Calculated properties

According to GGA-PBEsol, HfGeO₄ (space group Cmmm) has a volume of 10.9 Å³ per atom. As measured, HfGeO4 (I41/a) has a volume of 10.34 Å³/atom (diffraction).

At the r²SCAN level, WP (space group I4₁md) shows a volume of 14.5 Å³ per atom. When WP (Pnma) is measured, the volume is 14.39 Å³/atom (diffraction).

According to DFT-LDA, NiGe₂ (space group Cmce) has a volume of 14.5 Å³ per atom.

According to PET-OMat-S (machine-learned potential), MoOS (space group F-43m) has a volume of 14.4 Å³ per atom.

At the MACE-MPA-0 (machine-learned potential) level, SrPbSn2O6 (space group Pmm2) shows a volume of 14.1 Å³ per atom.

At the SevenNet-0 (machine-learned potential) level, InBAl₂As₄ (space group Pm) (-1.6% uniaxial strain along [100]) shows a volume of 22.0 Å³ per atom.

At the DFT-LDA level, PbCdCl₄ (space group P4/mmm) shows a volume of 24.2 Å³ per atom.

According to PET-OMat-S (machine-learned potential), Pt₇NiGeSi₇ (space group Pm) (+2.4% uniaxial strain along [010]) has a volume of 15.2 Å³ per atom.

At the GGA-PBEsol level, NaBa4Bi3O (space group I4/mcm) (+3% uniaxial strain along [001]) shows a volume of 36.1 Å³ per atom.

At the EAM (force field) level, PtNi3 (space group Cmmm) shows a volume of 11.5 Å³ per atom.

At the r²SCAN level, rock-salt HfN (space group Fm-3m) shows a volume of 11.5 Å³ per atom. Experimentally, it has a volume of 11.53 Å³/atom (diffraction).

According to GGA-PBEsol, CuCoAl₂ (space group P4/mmm) has a volume of 12.1 Å³ per atom.